DFT results

Crystal	Space group	Theory	Result	measured
Ag6PdZn10	#162	r2SCAN	colour CIELAB (L*) 87; colour CIELAB (a*) 4; colour CIELAB (b*) 1; colour CIELAB (C*) 4	-
Cu5NiZn2	#123	r2SCAN	volume 12 Å³ per atom	-
F6SrV	#2	r²SCAN+U	elastic constant (C24) 2.0 GPa; elastic constant (C25) 8.3 GPa; elastic constant (C26) 0.7 GPa; elastic constant (C34) 5.6 GPa; elastic constant (C35) 3.8 GPa; elastic constant (C36) 4.2 GPa	-
Al3Hf3Ti2	#193	r2SCAN	sizes of spin moments (with spin-orbit coupling, Ti) 0.55 μB	-
Y3Mg3PdPtCu	P-6	r2SCAN	electrons per atom (filled shells, Y 4d) 2.2; band centre from the Fermi level (filled shells, Y 4d) -2.09 eV; electrons per atom (filled shells, Pd 4d) 9.4; band centre from the Fermi level (filled shells, Pd 4d) -3.38 eV; electrons per atom (filled shells, Pt 5d) 9.1; band centre from the Fermi level (filled shells, Pt 5d) -3.60 eV	-
CoPd8	#139	r2SCAN	site moments (Co) 2.36 μB	-
Al2Co3Hf	#164	r2SCAN	states at the Fermi level 0.26 per eV per atom	-
TlSe-type InKS2	-	r2SCAN	volume 26 Å³ per atom	InKS2 (C2/c): volume = 27.91 Å³/atom (diffraction)